Simulation summary

beta′-ZnCu by DFT (PBE) => D(E) averaged from about 0.2 eV below to about 0.2 eV above E_F 0.252 states/eV per atom, average electron speed at the Fermi level 12.81 10⁵ m/s
ZnBe2N2 (space group P-3m1) by PET-MAD-S 1.6 (machine-learned potential) => formation enthalpy -0.77 eV atom⁻¹
CsLiCoF4 (space group P4/mmm), at 3 GPa by HSE03 => computed VBM–CBM gap 0.00 eV
Sr2AuN (space group Cmcm) by r2SCAN meta-GGA => unit-cell parameter a 3.768 Å, b lattice parameter 19.07 Å, c-axis length 5.253 Å, crystal density 6.798 g cm⁻³, average nearest-neighbor distance ⟨d_NN⟩ 2.694 Å [measured: a = 3.79, b = 19.005, c = 5.244 Å (diffraction, on the paper's own axes)]
GeSi5 (space group Imm2) by MACE-MPA-0 (machine-learned potential) => mean atomic volume 20.9 A^3/atom
FeCo3 (space group Cmmm), (001)-plane biaxial strain: +1.2% by MACE-MPA-0 (machine-learned potential) => mean atomic volume 11.4 A^3/atom
Si6C5Ge (space group Cm) by DFT (PBEsol) => D(E) averaged from about 0.4 eV below to about 0.4 eV above E_F 0.103 states/eV per atom
Sr4Bi3 (space group I-43d), +2.4% uniaxial deformation along [111] by DFT (PBE) => mean atomic volume 38.3 A^3/atom [measured: unstrained Sr4Bi3 (I-43d): volume 36.81 Å³/atom (diffraction)]
CdSnSe2 (space group P-4m2) by MACE-MPA-0 (machine-learned potential) => mean atomic volume 34.3 A^3/atom
Ba2BiTaS6 (space group Fm-3m), at 4 gigapascals by HSE06@PBE => computed VBM–CBM gap 1.72 eV
Hf2SnSiO8 (space group I-4m2), (001)-plane biaxial strain: +2% by r2SCAN+rVV10 => computed VBM–CBM gap 4.19 eV
NaNbS2 (space group P6_3/mmc), (10-10)-plane biaxial strain: -1.5% by DFT (PBEsol) (remark: doubtful) => average electron effective mass 0.58 m0
Ta3SbO10 (space group Pmm2) by DFT (PBEsol) => average electron effective mass 0.61 m0
Sb4Se3Te3, two-dimensional crystal by r2SCAN meta-GGA (remark: doubtful) => ionization potential (IP) 5.07 eV
rhombohedral graphite (C) (space group R-3m), (0001)-plane biaxial strain: +1.5% by rev-vdW-DF2 => lattice strain perpendicular to the (0001) planes 0.285 %
Ti4CN3 (space group Cmmm) by TPSS => D(E) averaged from about 0.2 eV below to about 0.2 eV above E_F 0.366 states/eV per atom
BaZnO2 (space group P3_121), (0001)-plane biaxial strain: +1.5% by rigid-ion Morse (force field) => mean atomic volume 17.3 A^3/atom [measured: unstrained BaZnO2 (P3121): volume 16.84 Å³/atom (diffraction)]
Ag2BiAsS4 (space group C2/m) by PET-OMat-S+D3(BJ) (machine-learned potential) => frequency of the lowest Γ-point optical mode (negative values denote imaginary frequencies) -146.9 1/cm
In3BN4 (space group P3m1) by r2SCAN meta-GGA => average electron effective mass 0.07 m0
SnSSe, two-dimensional crystal by DFT (PBEsol) (remark: doubtful) => ionization potential (IP) 6.00 eV
Zn2SSe (space group R3m) by DFT (PBEsol) => K_0 71 GPa
PtCo5Si3 (space group Amm2) by r2SCAN meta-GGA => total magnetic moment per atom 0.59 μB per atom
VSnSe3S, two-dimensional crystal, -0.8% equibiaxial in-plane strain by DFT (PBEsol) => work function 5.39 eV
Hf6C5N (space group C2/m) by DFT-LDA => mean atomic volume 11.8 A^3/atom